First-principles data

* RuNiSmGe₂ (I4̄m2, #119), at 4.5 GPa: MVS density of states within about 0.2 eV of the Fermi level 1.161 states/eV per atom, spin polarisation near the Fermi level 63.66 %, largest spin moment on one atom 5.334 μB
* rock-salt InAs (Fm3̄m, #225): MS1 volume 22.9 Å³ per atom [measured: InAs (F-43m): volume = 27.79 Å³/atom (diffraction)]